{"formula": "V3F8", "sg": "R-3", "xc": "r2SCAN+U", "magnetic moment [μB/atom]": 0.64}
{"formula": "WRe2B", "sg": "Cmcm, orthorhombic", "xc": "r2SCAN meta-GGA", "volume per atom [Å^3/atom]": 12.6}
{"formula": "Y2Al3Si2", "sg": "C2/m, monoclinic", "xc": "r2SCAN meta-GGA", "magnetic moment [μB/atom]": 0.00}
{"formula": "LuCr2VS6", "sg": "R-3, rhombohedral", "xc": "r2SCAN+rVV10", "formation energy per atom [eV per atom]": -1.40}
{"formula": "MnIr3", "sg": "P63/mmc, hexagonal", "xc": "r2SCAN meta-GGA", "formation energy per atom [eV per atom]": -0.20}
{"formula": "AsHF6", "sg": "P1, triclinic", "xc": "r2SCAN+D4", "magnetic moment [μB/atom]": 0.00}
{"formula": "Ca5Os2H12", "sg": "Cm, monoclinic", "xc": "r2SCAN meta-GGA", "formation energy per atom [eV per atom]": -0.59}
{"formula": "thorianite (ThO2)", "xc": "r2SCAN meta-GGA", "volume per atom [Å^3/atom]": 14.7, "observed": "volume = 14.57 Å³/atom (diffraction)"}
{"formula": "Cs2K3Zn5As5", "sg": "Amm2, orthorhombic", "xc": "HSE06 hybrid DFT", "calculated band gap [eV]": 1.08}
{"formula": "Li5Ti3O8", "sg": "F222, orthorhombic", "xc": "r2SCAN+U", "maximum magnetic moment on an individual atom [Bohr magnetons]": 0.52, "energy of the lowest non-ferromagnetic order relative to the ferromagnetic state [meV per magnetic atom]": -7}
{"formula": "Mg2PN3", "sg": "Cmc21", "xc": "a fit to the RPA's screening (on r2SCAN's bands)", "reciprocal screening length [Å⁻¹]": 1.40}
{"formula": "LiOH", "sg": "P4/nmm, tetragonal", "xc": "HSE06 hybrid DFT", "calculated band gap [eV]": 5.97}
{"formula": "K2MgCrF6", "sg": "P4/mmm", "xc": "HSE06 hybrid DFT", "calculated band gap [eV]": 4.00}
{"formula": "Sr2GeO4", "sg": "Fddd, orthorhombic", "xc": "DFT (PBE)", "formation energy per atom [eV per atom]": -2.50}
{"formula": "PbBr2", "sg": "P-62m", "xc": "HSEsol", "calculated minimum direct band gap [eV]": 3.23, "density [g/cm³]": 7.15, "observed": "PbBr2 (Pnma): band gap = 4.23 eV (from exciton spectrum), density = 6.66 g/cm³ (given as specific gravity)"}
{"formula": "MnVF5", "sg": "C2/c, monoclinic", "xc": "r2SCAN+U", "calculated minimum direct band gap [eV]": 1.89}